Calculated properties

When K₂CsBr₃ [P3̄m1, #164] is calculated with GW (G0W0 from r²SCAN), the computed maximum gap around the Fermi energy is 6.961 eV and the computed energy separation between the highest filled and lowest empty states is 6.961 eV. When Cdᵢ× in Cd₂Cs₂SPo₂ [C2/m, #12] (periodic cell with 28 atoms) is calculated with DD-RSH-CAM, the computed maximum gap around the Fermi energy is 1.213 eV and the computed energy separation between the highest filled and lowest empty states is 1.213 eV. When Pb_Sn (next to 4 S and 2 Se) in a sheet of Sn₂HfS₃Se₃ (x_Pb = 10%) is calculated with HISS, the computed maximum gap around the Fermi energy is 1.395 eV and the computed energy separation between the highest filled and lowest empty states is 1.395 eV. When V_Tl× in BiTlLiCs [R3m, #160] (periodic cell with 32 atoms) is calculated with hybrid DFT (HSE06), the computed maximum gap around the Fermi energy is 0.789 eV and the computed energy separation between the highest filled and lowest empty states is 0.000 eV. We ran hybrid DFT (HSE06) on V_Br× (3-fold site) in Li₂Cs₃Br₅ [Imm2, #44] (periodic cell with 30 atoms) and found that its computed maximum gap around the Fermi energy is 3.604 eV, its computed energy separation between the highest filled and lowest empty states is 0.850 eV, its total magnetic moment per cell is 1 Bohr magnetons and its largest local spin magnetic moment μ_spin is 0.054 Bohr magnetons. We ran hybrid DFT (HSE06) on Ni_Al in pseudobrookite-type dialuminium titanium pentaoxide (x_Ni = 12.5%) (remark: doubtful) and found that its computed maximum gap around the Fermi energy is 2.780 eV. When V_C× in C₂BiO₃ [C2/m, #12] (periodic cell with 36 atoms) is calculated with r²SCAN+D3(BJ), the computed maximum gap around the Fermi energy is 2.131 eV and the computed energy separation between the highest filled and lowest empty states is 2.131 eV. Measurements on Ag2HgI4 (I-4) find a band gap of 2.45 eV (nanostructure, diffuse reflectance). When Cd_Hg in silver mercuric iodide [P4̄2m, #111] (x_Cd = 16.7%) is calculated with DD-r²SCANH, the computed maximum gap around the Fermi energy is 2.893 eV and the computed energy separation between the highest filled and lowest empty states is 2.893 eV. We ran WC on Ti_Mn in olivine manganese(III) orthophosphate (x_Ti = 25%) (remark: not the ground state; doubtful) and found that its computed maximum gap around the Fermi energy is 0.243 eV. When Hg substituting for Ga (next to 3 P and 1 Sb) in Ga2Al2P3Sb [Pm] (1 in 8) is calculated with DFT (r2SCAN), the computed maximum gap around the Fermi energy is 0.721 eV and the computed energy separation between the highest filled and lowest empty states is 0.000 eV. We ran hybrid DFT (HSE06) on Hg_Ag in AgLa₂P₂O [C2/m, #12] (substitution level 1/6) and found that its computed maximum gap around the Fermi energy is 0.463 eV and its computed energy separation between the highest filled and lowest empty states is 0.000 eV. When V_O× (site 4 of 4) in Sn₂PbBaO₆ [Pmm2, #25] (periodic cell with 40 atoms) is calculated with DD-PBE0, the computed maximum gap around the Fermi energy is 1.789 eV and the computed energy separation between the highest filled and lowest empty states is 1.789 eV. Experiment gives BiGdO3 (fluorite-type cubic, Fm-3m) a band gap of 2.25 eV (powder, UV-Vis diffuse reflectance). We ran hybrid DFT (HSE06) on BiGdO₃ [Cm, #8] and found that its computed maximum gap around the Fermi energy is 4.012 eV, its computed energy separation between the highest filled and lowest empty states is 4.012 eV and its largest local spin magnetic moment μ_spin is 6.914 Bohr magnetons. When Fe_Ca× in FeCa₂SbO₆ [P2₁/c, #14] (periodic cell with 40 atoms) is calculated with DSH (remark: not the ground state; doubtful), the computed maximum gap around the Fermi energy is 3.734 eV. We ran hybrid DFT (HSE06) on Sb_Sn (site 1 of 3) in Sn₃Si₅Ge₈ [Pm, #6] (substitution level 1/6) and found that its computed maximum gap around the Fermi energy is 0.282 eV and its computed energy separation between the highest filled and lowest empty states is 0.000 eV. We ran WC on V_Al× (site 4 of 4) in Al₄CdP₄Se [R3m, #160] (periodic cell with 40 atoms) and found that its computed maximum gap around the Fermi energy is 0.672 eV and its computed energy separation between the highest filled and lowest empty states is 0.000 eV. We ran HISS on a neutral Y vacancy in YGaF6 [Fm-3m] (32-atom cell) and found that its computed maximum gap around the Fermi energy is 8.985 eV, its computed energy separation between the highest filled and lowest empty states is 0.076 eV, its total magnetic moment per cell is 3 Bohr magnetons and its largest local spin magnetic moment μ_spin is 0.464 Bohr magnetons. When I_Te (next to 2 Hg and 2 Mg) in HgCd₂Mg₂Te₅ [Cm, #8] (substitution level 1/15) is calculated with DFT (LDA), the computed maximum gap around the Fermi energy is 0.919 eV and the computed energy separation between the highest filled and lowest empty states is 0.000 eV. When Pb_Au in AuKRbSb [Amm2, #38] (substitution level 1/8) is calculated with DD-RSH-CAM, the computed maximum gap around the Fermi energy is 0.998 eV, the computed energy separation between the highest filled and lowest empty states is 0.998 eV, the total magnetic moment per cell is 1 Bohr magnetons and the largest local spin magnetic moment μ_spin is 0.216 Bohr magnetons. We ran hybrid DFT (HSE06) on V_S× (site 1 of 5) in Zn₄Cd₄S₅Te₃ [P3m1, #156] (periodic cell with 48 atoms) and found that its computed maximum gap around the Fermi energy is 0.732 eV and its computed energy separation between the highest filled and lowest empty states is 0.732 eV. When CuSr₂O₂Br [R3̄m, #166] is calculated with AM05, the computed maximum gap around the Fermi energy is 2.394 eV and the computed energy separation between the highest filled and lowest empty states is 2.394 eV. When ZnHgTe₂ [P1, #1] is calculated with DD-r²SCANH, the computed maximum gap around the Fermi energy is 0.910 eV and the computed energy separation between the highest filled and lowest empty states is 0.910 eV. We ran hybrid DFT (HSE06) on Ba2CuSi2O7 [P-421m] (remark: doubtful) and found that its computed maximum gap around the Fermi energy is 3.554 eV. We ran DFT-PBEsol on As_N in La₄NS₃Cl₃ [P6₃mc, #186] (substitution level 1/4) and found that its computed maximum gap around the Fermi energy is 2.028 eV and its computed energy separation between the highest filled and lowest empty states is 2.028 eV.